Simulation summary

## WV₄C₅ (P-6m2)
PBEsol results
density of states N(E) averaged over approximately EF ± 0.2 eV: 0.920 states/eV per atom
GH: 159.4 GPa
polycrystalline Young's modulus (Hill): 410.4 GPa
C11: 538.4 GPa
C12: 190.8 GPa
C13: 174.8 GPa

## SnPb₃Cl₈ (Cm)
TM results
directionally averaged hole effective mass (harmonic mean): 2.668 mₑ

## CdZn₄SeTe₄ (R3m), (10-10) biaxial strain, ε = +2.4%
Stillinger-Weber (force field) results
lowest q = 0 optical phonon frequency ν_opt (minus sign if imaginary): 35.19 cm^-1

## Mg2CuSi2 (P4/mbm)
LDA results
remark: doubtful: it includes the strain energy of another functional's geometry
formation energy from the elements: -0.1 eV/atom

## HfZrBi (I4/mmm)
PET-OMAD-S (machine-learned potential) results
GH: 27.19 GPa
polycrystalline Young's modulus (Hill): 74.85 GPa
C11: 121.4 GPa
C12: 87.46 GPa
C13: 78.32 GPa
C33: 190.8 GPa

## ordered In₀.₅Ga₀.₅N (P-4m2), (100) biaxial strain, ε∥ = +2%, ε⊥ = 0
HSE06 results
calculated Eg^dir: 1.107 eV
expt.: In0.5Ga0.5N (alloy, wurtzite, P63mc): band gap = 1.75 eV (film, 295 K, optical absorption)

## ordered Mg₀.₆Zn₀.₄Se (I-4m2)
PBEsol results
C13: 45.73 GPa
C33: 71.80 GPa
C44: 25.11 GPa
isotropic Poisson ratio (VRH): 0.342
polycrystalline longitudinal sound velocity: 4.422 km/s
vt (polycrystal): 2.169 km/s

## K2AuBi (Cmcm)
PBEsol results
GH: 7.58 GPa
polycrystalline Young's modulus (Hill): 19.76 GPa
isotropic Poisson ratio (VRH): 0.304
polycrystalline longitudinal sound velocity: 2.142 km/s
vt (polycrystal): 1.138 km/s

## Ba₂HfSe₄ (I4/mmm), (001) biaxial strain, ε∥ = +1.5%, ε⊥ = 0
PET-OMAD-S+D3(BJ) (machine-learned potential) results
lowest q = 0 optical phonon frequency ν_opt (minus sign if imaginary): 25.38 cm^-1

## PbMg2CdTeSSe2 (P1)
EV93 results
relative permittivity εr (electronic contribution, averaged over directions): 5.988
mean long-wavelength refractive index: 2.447

## Al2BAs3 (I-4m2), at 4 GPa
LDA results
calculated Eg^dir: 0.850 eV

## Hf₄AsN₂S (P-6m2), in the Hf₄AuN₂S lattice
HISS results
density of states N(E) averaged over approximately EF ± 0.2 eV: 0.301 states/eV per atom

## ordered Sn₀.₄Si₀.₆ (Imm2), external pressure of 4.5 GPa
r2SCAN results
remark: without LO-TO splitting
highest phonon wavenumber at q = 0 (without LO–TO splitting): 473 cm^-1

## Rb₃Ag₃Sb₂ (R-3m), in the Cs₃Ag₃Sb₂ lattice
HSE06 results
calculated band gap Eg: 1.8 eV

## ordered CdS₀.₂₅Te₀.₇₅ (Pmm2)
r2SCAN+D3(BJ)-ATM results
directionally averaged hole effective mass (harmonic mean): 0.237 mₑ

## TiNb₃CN₃ (Pm-3m)
r2SCAN results
formation energy from the elements: -1.2 eV/atom

## ordered Mg₀.₂Cd₀.₈S (R3m), (11-20) biaxial strain, ε = -2.4%
PET-MAD-S 1.6 (machine-learned potential) results
remark: without LO-TO splitting
highest phonon wavenumber at q = 0 (without LO–TO splitting): 385 cm^-1

## CuAl₄ (I4/mmm)
WC results
density of states N(E) averaged over approximately EF ± 0.2 eV: 0.350 states/eV per atom

## MgBeHg2S4 (I-42m)
HISS results
incompressibility: 72 GPa

## PbSiO₄ (C222₁)
PBEsol results
Debye temperature from elastic constants: 188.0 K

## AuSeH (P-1)
rev-vdW-DF2 results
lowest q = 0 optical phonon frequency ν_opt (minus sign if imaginary): 49.22 cm^-1

## Nb₄W (R-3m)
HSE06 results
density of states N(E) averaged over approximately EF ± 0.2 eV: 0.905 states/eV per atom

## WSSe (P-3m1), (0001) biaxial strain, ε∥ = -2.4%, ε⊥ = 0
LDA results
calculated Eg^dir: 1.841 eV
expt.: WSSe (alloy, P63/mmc): optical gap = 1.77 eV (1 layer, micro-photoluminescence peak)

## Ca₃Mg₂Al (P4/mmm)
rev-vdW-DF2 results
calculated band gap Eg: 0.0 eV